Relaxed structures from a DFT study of Si on F's site in YF3 (Pnma)

They can include metastable forms and reference structures, such as a clean host or a free molecule. Learned potentials proposed many of the starting structures, and made any amorphous part.

A periodic cell (F71SiY24, charge -2, atomic moments summing to 0.6 μB), relaxed in r2SCAN with forces of up to 0.28 eV/Å left:
96
Lattice="6.3732 -6.8609 4.3766 -6.3732 -6.8609 -4.3766 6.3732 0 -8.7532" pbc="T T T"
F 2.17 -6.418 -11.469
Y 2.365 -8.562 -10.683
F 0.965 -7.361 -9.366
Y 5.543 -8.572 -9.058
F 3.251 -5.361 -9.142
Y 5.588 -1.674 -9.106
F 3.376 -8.689 -8.418
F 5.405 -13.218 -8.283
Y 0.711 -5.416 -8.271
F 5.308 -3.827 -8.253
F 5.343 -10.713 -8.243
F -1.237 -6.539 -8.195
F 5.383 -6.46 -8.184
F 2.264 -6.745 -7.305
F 8.562 -10.703 -7.187
F 8.524 -6.319 -7.18
F 2.157 -10.727 -7.11
F 8.508 -3.818 -7.103
F 0.131 -8.553 -6.977
F 6.492 -8.62 -7.014
F 6.539 -1.746 -7.007
Y 4.061 -12.027 -6.856
Y 3.969 -5.153 -6.899
Y 8.671 -8.478 -6.482
Y 2.432 -8.651 -6.271
F 1.843 -4.716 -6.282
F 6.199 -12.072 -6.159
F 6.172 -5.014 -6.211
F -0.423 -5.294 -6.12
F 4.297 -9.9 -6.036
F -2.209 -7.283 -5.984
F 4.294 -7.319 -6.021
F 4.097 -3.052 -6.006
F 4.232 -0.366 -5.949
F 7.363 -7.072 -5.153
F 1.105 -7.277 -4.987
F 1.033 -9.84 -4.93
F -5.249 -7.269 -4.911
F 7.44 -2.991 -4.924
F 1.066 -2.877 -4.874
F 2.973 -11.97 -4.804
F -3.341 -5.152 -4.795
F 9.442 -5.107 -4.792
Y -0.828 -8.524 -4.688
Y 5.487 -1.769 -4.694
Y 5.647 -8.611 -4.624
F 3.303 -5.274 -4.572
Si 8.067 -9.887 -4.28
Y 0.937 -5.102 -4.27
Y 7.21 -5.112 -4.157
Y 0.791 -11.988 -4.128
F -3.02 -8.589 -3.975
F 3.307 -8.604 -4.008
F -1.063 -10.685 -3.868
F -0.993 -3.853 -3.866
F 3.361 -1.737 -3.928
F 5.228 -10.798 -3.832
F -0.97 -6.414 -3.819
F 5.428 -6.444 -3.777
F 5.354 -3.842 -3.832
F 10.177 -8.233 -3.699
F 2.079 -13.3 -2.757
F 8.477 -6.381 -2.772
F 2.126 -3.86 -2.755
F 2.053 -10.702 -2.741
F 2.049 -6.412 -2.726
F 0.149 -8.574 -2.616
F 0.154 -1.653 -2.595
Y 3.9 -12 -2.499
Y 4.031 -5.148 -2.464
F 6.29 -8.488 -2.411
Y -2.31 -5.115 -2.449
Y 2.335 -8.547 -1.965
Y 8.689 -8.495 -1.997
Y 2.357 -1.725 -1.946
F -0.137 -11.999 -1.827
F 6.218 -5.088 -1.786
F -2.102 -9.861 -1.699
F 4.169 -9.869 -1.669
F -2.09 -7.328 -1.707
F 4.164 -7.249 -1.665
F -0.187 -5.112 -1.727
F 4.245 -2.984 -1.666
F -2.111 -2.92 -1.727
F 1.056 -9.844 -0.561
F 1.088 -2.989 -0.561
F 1.069 -7.293 -0.528
F 7.387 -7.214 -0.549
F 3.023 -5.077 -0.421
Y 5.521 -8.561 -0.295
Y 0.866 -11.983 0.292
F 3.333 -8.57 0.273
Y 0.811 -5.096 0.255
F 5.268 -6.397 0.496
Y 4.028 -5.102 1.9
F 4.212 -7.24 2.669

A periodic cell (F71SiY24, atomic moments summing to 0.6 μB), relaxed in r2SCAN with forces of up to 0.29 eV/Å left:
96
Lattice="6.3732 -6.8609 4.3766 -6.3732 -6.8609 -4.3766 6.3732 0 -8.7532" pbc="T T T"
F 2.128 -6.434 -11.485
Y 2.351 -8.593 -10.706
F 1.056 -7.361 -9.313
F 3.052 -5.241 -9.19
Y 5.584 -1.707 -9.104
Y 5.503 -8.582 -9.046
Y 0.795 -5.296 -8.536
F 3.324 -8.592 -8.373
F 5.358 -13.241 -8.267
F 5.309 -10.718 -8.253
F 5.338 -6.453 -8.223
F 5.313 -3.888 -8.241
F -1.029 -6.501 -8.137
F 3.881 -1.601 -7.896
F 2.18 -3.997 -7.259
F 2.122 -10.727 -7.095
F 8.483 -10.746 -7.131
F 2.149 -6.477 -7.116
F 8.483 -6.38 -7.147
F 8.503 -3.859 -7.116
F 6.442 -8.66 -6.961
F 0.153 -8.604 -6.963
F 6.551 -1.754 -6.981
Y 4.045 -11.977 -6.854
Y 4.077 -5.199 -6.817
Y 8.643 -8.559 -6.594
Y 2.337 -8.592 -6.306
F 6.254 -11.982 -6.206
F -0.124 -5.123 -6.2
F 6.243 -5.141 -6.175
F 4.217 -9.867 -6.022
F -2.132 -7.278 -5.992
F 4.242 -7.322 -6.04
Y 2.471 -1.494 -6.049
F 4.192 -3.069 -5.907
F 4.37 -0.294 -5.885
F 7.364 -7.312 -5.017
F 1.081 -2.971 -4.987
F 1.032 -9.856 -4.901
F -5.285 -7.285 -4.916
F 1.034 -7.291 -4.93
F 7.453 -3.044 -4.916
F 3.019 -12.007 -4.762
F 3.015 -5.178 -4.802
F -3.316 -5.141 -4.765
F 9.401 -5.15 -4.768
Y -0.84 -8.566 -4.645
Y 5.451 -8.583 -4.567
Y 5.584 -1.782 -4.648
Y 0.803 -11.979 -4.076
Y 7.205 -5.171 -4.096
Y 0.83 -5.123 -4.139
Si 8.104 -9.414 -4.027
F -3.05 -8.584 -4.001
F 3.256 -8.575 -4.008
F 5.305 -10.787 -3.898
F 5.276 -6.398 -3.88
F -1.047 -3.844 -3.882
F 3.415 -1.694 -3.884
F -1.081 -10.714 -3.839
F -1.046 -6.413 -3.846
F 5.35 -3.881 -3.811
F 2.138 -3.833 -2.763
F 2.142 -13.28 -2.701
F 2.096 -10.727 -2.708
F 2.065 -6.401 -2.732
F 8.535 -6.393 -2.7
F 0.111 -8.578 -2.568
F 0.171 -1.704 -2.605
Y 4.015 -12.012 -2.465
Y -2.356 -5.138 -2.468
Y 3.998 -5.137 -2.458
F 6.132 -8.372 -2.399
Y 2.312 -8.57 -1.956
Y 2.373 -1.707 -1.893
F -0.148 -12.011 -1.825
F 6.214 -5.173 -1.785
F -0.157 -5.123 -1.815
F -2.146 -9.872 -1.668
F 4.189 -9.878 -1.712
F -2.132 -7.308 -1.688
F -2.162 -2.97 -1.706
F 4.096 -7.227 -1.633
F 4.25 -2.999 -1.649
F 1.077 -3.007 -0.555
F 1.047 -9.845 -0.521
F 1.057 -7.314 -0.504
F 7.397 -7.229 -0.438
F 3.02 -5.102 -0.41
Y 5.516 -8.563 -0.311
Y 0.843 -12.012 0.24
Y 0.827 -5.122 0.23
F 3.331 -8.625 0.255
F 5.26 -6.428 0.54
Y 4.002 -5.144 1.926
F 4.136 -7.313 2.724

A periodic cell (F71SiY24, charge +2, atomic moments summing to 0.7 μB), relaxed in r2SCAN with forces of up to 0.11 eV/Å left:
96
Lattice="6.3732 -6.8609 4.3766 -6.3732 -6.8609 -4.3766 6.3732 0 -8.7532" pbc="T T T"
F 2.102 -6.369 -11.438
Y 2.316 -8.558 -10.723
F 1.042 -7.333 -9.27
F 2.944 -4.683 -9.187
Y 5.458 -8.556 -9.056
Y 5.543 -1.682 -9.137
F 3.32 -8.597 -8.352
Y 0.676 -5.38 -8.31
F 5.291 -10.731 -8.232
F -1.174 -6.51 -8.221
F 5.299 -6.391 -8.214
F 5.279 -3.838 -8.2
F 3.301 -2.098 -8.201
F 8.487 -10.687 -7.152
F 8.514 -3.776 -7.172
F 2.127 -10.774 -7.059
F 2.269 -6.425 -7.148
F 8.437 -6.191 -7.058
F 2.177 -3.892 -7.057
F 0.17 -8.537 -6.952
F 6.494 -1.725 -6.993
F 6.339 -8.681 -6.906
Y 8.506 -8.346 -6.929
Y 4.034 -12.017 -6.807
Y 4.137 -5.187 -6.651
Y 2.366 -8.618 -6.289
F -0.143 -5.211 -6.174
F 6.282 -5.129 -6.159
F 6.236 -12.007 -6.126
Y 2.402 -1.674 -6.055
F 4.22 -9.9 -5.984
F -2.143 -7.269 -6.017
F 4.262 -7.333 -5.997
F 4.295 -0.478 -6.048
F 4.234 -3.044 -5.945
F 7.453 -7.392 -4.996
F 1.049 -9.85 -4.878
F -5.324 -7.28 -4.887
F 1.099 -7.281 -4.905
F 1.095 -3.025 -4.868
F 7.462 -3.026 -4.919
F -3.344 -5.122 -4.765
F 9.436 -5.115 -4.758
F 3.02 -12.03 -4.738
Si 8.56 -9.967 -4.7
Y -0.825 -8.563 -4.662
F 3.062 -5.188 -4.683
Y 5.525 -8.597 -4.602
Y 5.577 -1.796 -4.64
Y 0.798 -11.995 -4.076
Y 0.86 -5.164 -4.054
Y 7.268 -5.197 -4.102
F 3.323 -8.581 -4.002
F -3.042 -8.529 -4.006
F 3.345 -1.708 -3.95
F 5.378 -10.76 -3.871
F 11.643 -6.451 -3.882
F -1.038 -6.433 -3.866
F 5.375 -6.446 -3.877
F -1.034 -3.865 -3.944
F -1.066 -10.699 -3.838
F 5.371 -3.908 -3.83
F 8.575 -6.531 -2.756
F 2.101 -13.284 -2.686
F 2.081 -10.721 -2.676
F 2.154 -3.866 -2.679
F 6.635 -8.606 -2.58
F 2.103 -6.429 -2.622
Y -2.342 -5.123 -2.615
F 0.13 -1.681 -2.595
Y 3.965 -12.006 -2.464
F 0.114 -8.502 -2.52
Y 4.061 -5.153 -2.421
Y 2.343 -8.58 -1.983
Y 2.37 -1.702 -1.889
F -0.17 -12.001 -1.788
F 4.286 -9.862 -1.785
F -0.162 -5.154 -1.836
F 6.264 -5.188 -1.784
F -2.154 -9.801 -1.686
F 4.297 -7.312 -1.75
F -2.084 -3.019 -1.739
F 4.276 -2.981 -1.674
F -2.214 -7.185 -1.613
F 1.014 -2.962 -0.571
F 1.041 -9.804 -0.465
F 7.426 -7.27 -0.482
F 3.045 -5.153 -0.39
Y 5.584 -8.578 -0.345
F 1.114 -7.354 -0.311
F 3.42 -8.626 0.15
Y 0.815 -5.053 0.212
Y 0.791 -12.006 0.275
F 5.271 -6.442 0.545
Y 4.017 -5.092 1.937
F 4.031 -7.352 2.712

A periodic cell (F71SiY24, charge +5), relaxed in r2SCAN with forces of up to 0.23 eV/Å left:
96
Lattice="6.3732 -6.8609 4.3766 -6.3732 -6.8609 -4.3766 6.3732 0 -8.7532" pbc="T T T"
F 2.046 -6.267 -11.636
Y 2.239 -8.562 -10.881
F 2.833 -5.034 -9.353
F 1.132 -7.298 -9.31
Y 5.444 -8.442 -9.212
Y 5.496 -1.809 -9.005
F -1.014 -6.303 -8.278
F 5.47 -13.212 -8.228
Y 1.036 -5.383 -8.21
F 5.204 -3.923 -8.233
F 5.277 -6.459 -8.141
F 3.622 -8.742 -8.048
F 5.523 -10.715 -7.819
F 2.403 -6.519 -7.053
F 2.248 -3.908 -7.074
F 8.457 -3.854 -7.127
F 2.304 -10.768 -6.974
F 0.218 -8.45 -6.959
F 8.463 -6.409 -7.049
Y 3.888 -12.31 -6.922
F 7.847 -10.562 -6.943
F 6.437 -8.728 -6.881
F 6.43 -1.754 -6.927
Y 4.179 -5.182 -6.572
Si 6.283 -10.304 -6.379
F -0.127 -5.069 -6.26
Y 2.37 -8.609 -6.225
F 6.35 -5.107 -6.153
Y 8.81 -8.323 -6.145
F -2.161 -7.282 -6.094
Y 2.423 -1.812 -6.123
F 4.311 -3.027 -5.952
F 4.284 -0.5 -6.04
F 6.162 -11.911 -5.932
F 4.334 -7.424 -5.808
F 4.754 -10.033 -5.694
F 1.01 -9.872 -4.922
F 1.048 -7.233 -4.931
F 7.56 -2.948 -4.851
F 6.925 -9.961 -4.83
F 7.254 -7.385 -4.827
F 1.102 -3.041 -4.787
F 3.108 -12.012 -4.67
Y -0.838 -8.548 -4.695
F 9.458 -5.245 -4.712
F -3.215 -4.875 -4.721
F 3.028 -5.128 -4.65
Y 5.602 -1.723 -4.608
Y 0.793 -11.996 -4.156
F -3.049 -8.573 -4.065
Y 7.25 -5.052 -4.07
F 3.096 -8.691 -4.02
F 9.638 -8.521 -3.999
Y 0.821 -5.173 -4.021
F 3.37 -1.674 -3.958
F -1.104 -10.689 -3.908
Y 5.248 -8.274 -3.944
F -1.12 -6.421 -3.881
F 5.28 -6.152 -3.893
F -1.061 -3.847 -3.873
F 5.395 -3.77 -3.785
F 8.41 -6.526 -2.655
F 2.072 -10.76 -2.596
F 0.082 -8.5 -2.581
F 2.146 -6.465 -2.63
F 2.092 -3.905 -2.62
Y 3.99 -12.084 -2.462
Y -2.364 -5.133 -2.479
F 0.073 -1.743 -2.516
F 1.993 -13.184 -2.41
F 6.674 -8.611 -2.38
Y 4.01 -5.063 -2.375
F 4.488 -9.892 -2.241
F -0.28 -12 -1.967
Y 2.264 -8.592 -1.864
F 4.355 -7.441 -1.926
Y 2.317 -1.787 -1.939
F -0.214 -5.22 -1.799
F 6.269 -5.155 -1.825
F -2.332 -7.255 -1.655
F -2.324 -2.974 -1.741
F 4.244 -2.957 -1.696
F -2.218 -9.864 -1.604
F 0.872 -9.888 -0.55
F 0.985 -3.062 -0.516
F 1.047 -0.638 -0.455
F 1.025 -7.331 -0.435
F 3.005 -5.188 -0.362
Y 1.018 -12.184 -0.285
F 7.504 -7.315 -0.338
Y 5.583 -8.591 -0.196
F 3.314 -8.672 0.246
Y 0.775 -5.146 0.26
F 5.237 -6.429 0.381
Y 3.954 -5.085 1.796
F 4.302 -7.237 2.704

A periodic cell (F71SiY24, charge +4, atomic moments summing to 0.5 μB), relaxed in r2SCAN with forces of up to 0.16 eV/Å left:
96
Lattice="6.3732 -6.8609 4.3766 -6.3732 -6.8609 -4.3766 6.3732 0 -8.7532" pbc="T T T"
F 2.05 -6.28 -11.624
Y 2.263 -8.549 -10.845
Y 5.474 -8.427 -9.256
F 1.11 -7.281 -9.321
F 2.805 -5.017 -9.341
Y 5.522 -1.783 -9.015
F -1.036 -6.418 -8.257
F 5.485 -13.218 -8.233
F 3.556 -8.664 -8.17
F 5.269 -6.432 -8.182
Y 0.929 -5.327 -8.222
F 5.226 -3.901 -8.235
F 5.607 -10.722 -7.929
F 6.472 -8.656 -7.098
F 2.35 -6.485 -7.057
F 2.201 -3.864 -7.114
F 8.474 -3.841 -7.121
F 2.299 -10.754 -7.032
F 7.909 -10.544 -7.009
F 0.233 -8.481 -6.964
F 8.462 -6.378 -7.018
Y 3.918 -12.267 -6.925
F 6.454 -1.751 -6.939
Y 4.141 -5.175 -6.63
Si 6.299 -10.218 -6.451
Y 2.397 -8.597 -6.256
Y 8.835 -8.347 -6.212
F 6.324 -5.13 -6.16
F -2.152 -7.245 -6.072
F -0.089 -5.224 -6.129
Y 2.411 -1.793 -6.147
F 4.285 -0.492 -6.072
F 6.166 -11.853 -5.983
F 4.663 -9.956 -5.966
F 4.295 -3.026 -5.981
F 4.33 -7.402 -5.826
F 1.045 -9.874 -4.946
F 7.259 -7.566 -4.852
F 1.109 -7.277 -4.891
F 7.544 -2.956 -4.87
F 1.104 -3.043 -4.802
F 3.118 -12.009 -4.736
Y -0.809 -8.532 -4.718
F 9.476 -5.227 -4.731
F 3.063 -5.132 -4.665
F -3.186 -4.92 -4.706
Y 5.599 -1.728 -4.619
Y 0.838 -11.987 -4.155
Y 7.251 -5.06 -4.09
F 3.162 -8.759 -4.01
F -3.029 -8.575 -4.048
F 9.666 -8.523 -4.022
Y 5.301 -8.395 -4
Y 0.841 -5.18 -4.011
F 3.375 -1.689 -3.98
F -1.071 -10.678 -3.917
F 5.356 -6.224 -3.875
F 5.61 -10.663 -3.759
F -1.082 -6.435 -3.838
F -1.029 -3.847 -3.812
F 5.392 -3.798 -3.817
F 8.429 -6.516 -2.707
F 2.111 -10.747 -2.641
F 0.105 -8.501 -2.597
F 2.175 -6.452 -2.644
F 2.128 -3.893 -2.628
Y 4.082 -11.988 -2.49
Y -2.357 -5.131 -2.472
F 0.103 -1.726 -2.514
F 2.051 -13.158 -2.45
Y 4.045 -5.078 -2.401
F 6.638 -8.57 -2.341
F -0.25 -11.991 -1.962
Y 2.311 -8.575 -1.864
F 4.357 -7.399 -1.918
Y 2.357 -1.756 -1.949
F 4.311 -9.809 -1.77
F -0.198 -5.211 -1.778
F 6.3 -5.131 -1.832
F -2.315 -7.239 -1.67
F -2.282 -2.977 -1.727
F 4.273 -2.951 -1.711
F -2.185 -9.864 -1.622
F 0.945 -9.87 -0.608
F 1.044 -7.289 -0.467
F 1.014 -3.042 -0.521
F 1.074 -0.607 -0.486
F 3.026 -5.179 -0.367
Y 1.048 -12.162 -0.275
F 7.522 -7.306 -0.349
Y 5.573 -8.588 -0.187
Y 0.79 -5.127 0.262
F 3.296 -8.565 0.363
F 5.269 -6.409 0.38
Y 3.981 -5.077 1.783
F 4.324 -7.223 2.691

A periodic cell (F71SiY24, charge -5), relaxed in r2SCAN with forces of up to 0.12 eV/Å left:
96
Lattice="6.3732 -6.8609 4.3766 -6.3732 -6.8609 -4.3766 6.3732 0 -8.7532" pbc="T T T"
F 2.193 -6.299 -11.405
Y 2.357 -8.474 -10.654
F 0.949 -7.345 -9.313
Y 5.514 -8.529 -9.073
Y 5.542 -1.614 -9.118
Si 2.046 -3.238 -8.953
F 3.123 -5.907 -8.902
F 5.222 -3.87 -8.469
F 3.328 -8.622 -8.386
F 5.408 -13.193 -8.293
F 5.307 -10.705 -8.269
F 5.416 -6.391 -8.219
Y 0.798 -5.364 -8.181
F -1.184 -6.553 -8.134
F 8.522 -6.242 -7.199
F 2.146 -10.748 -7.094
F 6.444 -8.522 -7.126
F 8.511 -3.751 -7.131
F 6.541 -1.729 -7.011
F 0.127 -8.582 -6.926
F 2.096 -6.685 -6.937
Y 4.025 -12.105 -6.843
Y 3.922 -5.158 -6.826
Y 8.667 -8.461 -6.57
Y 2.22 -2.008 -6.577
F 6.231 -4.948 -6.28
F 6.175 -12.086 -6.203
Y 2.487 -8.674 -6.165
F 4.297 -7.386 -6.05
F -0.412 -5.305 -6.084
F 1.789 -4.437 -6.132
F 4.316 -9.992 -6.034
F -2.204 -7.303 -5.982
F 4.201 -3.082 -5.965
F 4.199 -0.357 -5.839
F 7.465 -7.072 -5.157
F -3.527 -5.234 -5.007
F 1 -9.891 -4.926
F 7.446 -2.976 -4.923
F 2.962 -11.969 -4.793
F -5.252 -7.265 -4.849
F 1.081 -7.335 -4.845
F 9.432 -5.069 -4.781
Y 6.019 -8.843 -4.704
Y -0.831 -8.513 -4.667
F 1.028 -2.834 -4.658
Y 5.472 -1.745 -4.657
F 3.278 -5.327 -4.558
Y 0.801 -5.12 -4.153
Y 7.217 -5.136 -4.156
Y 0.776 -12.038 -4.123
F 3.208 -8.652 -4.013
F -3.059 -8.576 -3.97
F -1.082 -3.917 -3.931
F 5.279 -10.861 -3.84
F -1.071 -10.686 -3.826
F -0.987 -6.468 -3.827
F 5.49 -6.439 -3.805
F 5.371 -3.855 -3.818
F 3.425 -1.811 -3.825
F 10.228 -8.156 -3.566
F 2.109 -13.347 -2.812
F 2.034 -10.725 -2.771
F 8.447 -6.445 -2.78
F 2.058 -6.409 -2.687
F 2.142 -3.888 -2.698
F 0.132 -8.594 -2.605
F 0.23 -1.496 -2.575
Y 3.914 -12.014 -2.514
Y 4.047 -5.181 -2.496
F 6.301 -8.605 -2.36
F -1.84 -2.649 -2.075
Y 2.339 -8.559 -1.994
Y -2.474 -4.833 -1.919
Y 2.365 -1.725 -1.922
F -0.139 -12.022 -1.832
F -0.143 -5.066 -1.794
F 6.197 -5.087 -1.765
F 4.147 -9.897 -1.689
F -2.153 -9.83 -1.678
F -2.07 -7.319 -1.735
F 4.213 -7.257 -1.73
F 4.249 -3.018 -1.619
F 0.992 -9.824 -0.616
F 1.047 -7.255 -0.57
F 7.316 -7.209 -0.563
F 1.039 -2.962 -0.567
F 3.03 -5.069 -0.436
Y 5.499 -8.585 -0.257
F 3.274 -8.468 0.131
Y 0.815 -5.071 0.236
Y 0.869 -11.94 0.308
F 5.204 -6.397 0.512
F 2.357 -10.61 1.265
Y 4.009 -5.066 1.909
F 4.18 -7.127 2.753

A periodic cell (F71SiY24, charge -5, atomic moments summing to 1.5 μB), relaxed in r2SCAN with forces of up to 0.26 eV/Å left:
96
Lattice="6.3732 -6.8609 4.3766 -6.3732 -6.8609 -4.3766 6.3732 0 -8.7532" pbc="T T T"
F 2.197 -6.309 -11.409
Y 2.371 -8.471 -10.665
F 0.946 -7.337 -9.347
Y 5.526 -8.532 -9.063
Y 5.535 -1.616 -9.122
Si 2.093 -3.262 -8.916
F 3.322 -6.049 -8.823
F 5.217 -3.891 -8.48
F 3.338 -8.651 -8.396
F 5.42 -13.191 -8.285
F 5.311 -10.715 -8.286
F -1.235 -6.566 -8.171
Y 0.707 -5.348 -8.232
F 5.543 -6.447 -8.122
F 8.551 -6.236 -7.227
F 2.129 -10.723 -7.12
F 6.484 -8.648 -7.091
F 8.51 -3.751 -7.134
F 2.037 -6.687 -6.988
F 6.522 -1.732 -7.026
Y 4.012 -12.07 -6.866
F 0.101 -8.58 -6.944
Y 3.907 -5.17 -6.828
Y 8.687 -8.444 -6.541
F 6.191 -4.894 -6.27
F 6.148 -12.069 -6.187
Y 2.48 -8.654 -6.191
F 1.813 -4.464 -6.165
F 4.302 -9.969 -6.064
F 4.29 -7.348 -6.068
F -0.427 -5.295 -6.105
F -2.218 -7.298 -5.984
F 4.162 -3.048 -6.022
F 4.147 -0.366 -5.875
F 7.426 -7.001 -5.24
F -3.546 -5.223 -5.007
F 1.007 -9.883 -4.944
F -5.256 -7.267 -4.858
F 1.101 -7.339 -4.857
F 7.441 -2.955 -4.938
F 2.938 -11.975 -4.826
F 9.43 -5.062 -4.793
Y -0.824 -8.505 -4.68
F 1.049 -2.821 -4.676
Y 5.466 -1.744 -4.691
Y 6.03 -8.819 -4.638
F 3.29 -5.328 -4.572
Y 0.808 -5.118 -4.18
Y 7.202 -5.104 -4.185
Y 0.773 -12.03 -4.14
F -3.062 -8.589 -3.988
F 3.246 -8.636 -4.021
F -1.051 -3.916 -3.952
F 5.186 -10.853 -3.851
F -0.963 -6.469 -3.853
F -1.064 -10.681 -3.839
F 5.506 -6.45 -3.783
F 5.352 -3.847 -3.843
F 3.43 -1.811 -3.833
F 10.191 -8.084 -3.63
F 2.094 -13.356 -2.835
F 2.033 -10.724 -2.797
F 8.422 -6.386 -2.79
F 2.064 -6.403 -2.694
F 2.135 -3.893 -2.702
F 0.146 -8.603 -2.625
F 0.236 -1.497 -2.582
Y 3.892 -12.025 -2.511
Y 4.048 -5.183 -2.497
F 6.264 -8.694 -2.341
Y 8.574 -8.691 -2.169
F -1.844 -2.634 -2.118
Y 2.339 -8.56 -2.007
Y 2.367 -1.732 -1.926
F -0.134 -12.025 -1.839
F -2.044 -7.361 -1.767
F -0.169 -5.093 -1.776
F 6.188 -5.065 -1.771
Y -2.559 -4.804 -1.804
F 4.111 -9.907 -1.662
F -2.137 -9.837 -1.683
F 4.217 -7.266 -1.719
F 4.248 -3.019 -1.628
F 0.99 -9.837 -0.64
F 1.066 -7.276 -0.584
F 7.305 -7.216 -0.612
F 1.029 -2.96 -0.573
F 3.043 -5.057 -0.444
Y 5.48 -8.615 -0.226
F 3.263 -8.457 0.152
Y 0.831 -5.075 0.211
Y 0.871 -11.946 0.305
F 5.216 -6.397 0.504
F 2.327 -10.59 1.279
Y 4.018 -5.053 1.899
F 4.194 -7.118 2.737

A periodic cell (F71SiY24, charge -4, atomic moments summing to 0.8 μB), relaxed in r2SCAN with forces of up to 0.36 eV/Å left:
96
Lattice="6.3732 -6.8609 4.3766 -6.3732 -6.8609 -4.3766 6.3732 0 -8.7532" pbc="T T T"
F 2.192 -6.295 -11.394
Y 2.361 -8.485 -10.66
F 0.956 -7.357 -9.311
Y 5.519 -8.534 -9.076
Y 5.58 -1.606 -9.117
F 3.124 -5.903 -8.868
F 3.337 -8.631 -8.381
F 5.221 -3.879 -8.444
F 5.42 -13.193 -8.293
F 5.316 -10.708 -8.266
F -1.211 -6.541 -8.177
F 5.428 -6.413 -8.193
Y 0.758 -5.399 -8.187
F 8.518 -6.245 -7.186
F 2.153 -10.751 -7.099
F 6.468 -8.573 -7.114
F 8.51 -3.759 -7.129
F 2.09 -6.709 -6.95
F 6.54 -1.729 -7.009
Y 4.036 -12.094 -6.852
F 0.114 -8.577 -6.934
Y 3.93 -5.172 -6.809
Y 8.671 -8.451 -6.563
Y 2.259 -1.874 -6.517
F 6.208 -4.951 -6.262
F 6.173 -12.095 -6.183
Y 2.467 -8.68 -6.178
F 1.81 -4.485 -6.17
F -0.421 -5.308 -6.092
F 4.32 -9.973 -6.036
F 4.318 -7.384 -6.042
F -2.207 -7.299 -5.992
F 4.172 -3.068 -5.981
F 4.162 -0.392 -5.873
F 7.426 -7.079 -5.172
F -3.515 -5.216 -4.996
F 1 -9.884 -4.929
F -5.233 -7.263 -4.863
F 7.445 -2.979 -4.924
F 2.969 -11.966 -4.806
F 1.084 -7.339 -4.837
F 9.433 -5.073 -4.788
Y 5.889 -8.771 -4.68
Y -0.837 -8.502 -4.663
F 1.051 -2.833 -4.708
Y 5.48 -1.752 -4.664
F 3.282 -5.334 -4.565
Si 8.377 -10.064 -4.534
Y 0.809 -5.119 -4.165
Y 7.217 -5.128 -4.163
Y 0.782 -12.031 -4.135
F -3.053 -8.574 -3.97
F 3.264 -8.648 -4.012
F -1.053 -3.879 -3.898
F 3.418 -1.807 -3.851
F 5.269 -10.833 -3.826
F -1.066 -10.685 -3.835
F 5.488 -6.461 -3.803
F -0.994 -6.445 -3.822
F 5.364 -3.859 -3.829
F 10.234 -8.167 -3.618
F 2.097 -13.348 -2.822
F 2.039 -10.714 -2.782
F 8.455 -6.446 -2.802
F 2.055 -6.404 -2.678
F 2.133 -3.888 -2.708
F 0.128 -8.587 -2.597
F 0.215 -1.531 -2.586
Y 3.901 -12.013 -2.515
Y 4.045 -5.177 -2.487
F 6.318 -8.613 -2.396
Y 2.338 -8.555 -1.99
F -1.9 -2.679 -1.983
Y -2.482 -4.856 -1.892
Y 2.371 -1.728 -1.934
F -0.135 -12.019 -1.834
F -0.175 -5.082 -1.767
F 6.206 -5.088 -1.782
F 4.146 -9.889 -1.675
F -2.145 -9.828 -1.683
F -2.078 -7.303 -1.72
F 4.215 -7.264 -1.726
F 4.244 -3.016 -1.623
F 1.004 -9.825 -0.617
F 1.059 -7.264 -0.552
F 7.345 -7.219 -0.603
F 1.049 -2.966 -0.567
F 3.035 -5.076 -0.426
Y 5.51 -8.585 -0.271
F 3.301 -8.462 0.17
Y 0.819 -5.076 0.238
Y 0.878 -11.945 0.297
F 5.231 -6.398 0.5
F 2.353 -10.607 1.287
Y 4.015 -5.067 1.903
F 4.187 -7.141 2.728
